First-principles data

crystal; symmetry; theory; volume [Å³ per atom]; measured
HfTiN2; P-6m2; MACE-MPA-0 (machine-learned potential); 11; -
Mg3P2; Pn-3m; PBEsol; 21; volume = 20.75 Å³/atom (diffraction)